Calculated properties

Within GGA-PBE, CdHgZn<sub>2</sub>S<sub>4</sub> [P3m1] is found to have a cell volume per atom of 23.2 Å^3/atom. WSSe [P-6m2] (pressurized to 4.5 GPa) was studied in GFN1-xTB (tight binding), where its cell volume per atom equals 16.8 Å^3/atom. HfZr<sub>3</sub>S<sub>8</sub> [P-4m2] was studied in SevenNet-l3i5+D3(BJ) (machine-learned potential), where its cell volume per atom equals 20.5 Å^3/atom. Experiment gives CuBr (F-43m) a volume of 23.03 Å³/atom (diffraction). Within DFT-LDA, CuBr [P6<sub>3</sub>/mmc] is found to have a cell volume per atom of 19.7 Å^3/atom. Experiment gives AlAs (F-43m) a volume of 22.67 Å³/atom (diffraction). Within GFN1-xTB (tight binding), wurtzite AlAs [P63mc] is found to have a cell volume per atom of 21.7 Å^3/atom. In the lab, unstrained CsAlO2 (Fd-3m) shows a volume of 16.60 Å³/atom (diffraction). Within GGA-PBEsol, CsAlO<sub>2</sub> [Fd-3m] ((001) biaxial strain, ε = -1%) is found to have a cell volume per atom of 16.6 Å^3/atom. Pb2ZrTiO6 [Pmm2] was studied in r²SCAN, where its cell volume per atom equals 13.8 Å^3/atom. Ga4AlP5 [Imm2] was studied in GGA-PBE, where its cell volume per atom equals 20.9 Å^3/atom. Measurements on NiFe (P4/mmm) find a volume of 11.49 Å³/atom (diffraction). L10 NiFe [P4/mmm] was studied in GGA-PBE, where its cell volume per atom equals 11.3 Å^3/atom. PbC3 [P-4m2] was studied in BLYP, where its cell volume per atom equals 13.4 Å^3/atom. As measured, YNi5 (P6/mmm) has a volume of 13.58 Å³/atom (diffraction). CaCu5-type YNi<sub>5</sub> was studied in MACE-MPA-0 (machine-learned potential), where its cell volume per atom equals 13.7 Å^3/atom. Within SCAN, SnSi5C2Ge4 [Cm] (+0.8% uniaxial strain along [100]) is found to have a cell volume per atom of 18.2 Å^3/atom. As measured, unstrained GaN (P63mc) has a volume of 11.52 Å³/atom (diffraction). Within GGA-PBE, zinc-blende GaN ([001] axis strained uniaxially by +2.4%) is found to have a cell volume per atom of 11.9 Å^3/atom. Co<sub>3</sub>Cu<sub>3</sub>Cd<sub>2</sub>N<sub>2</sub> [P-4m2] ((001) biaxial strain, ε = +1.6%) was studied in GGA-PBEsol, where its cell volume per atom equals 11.5 Å^3/atom. Fe<sub>3</sub>GeS<sub>4</sub>O [P-6m2] was studied in GGA-PBE, where its cell volume per atom equals 17.0 Å^3/atom. Si<sub>5</sub>C<sub>3</sub>Ge<sub>2</sub> [Imm2] (pressurized to 6 GPa) was studied in DFT-LDA, where its cell volume per atom equals 13.6 Å^3/atom.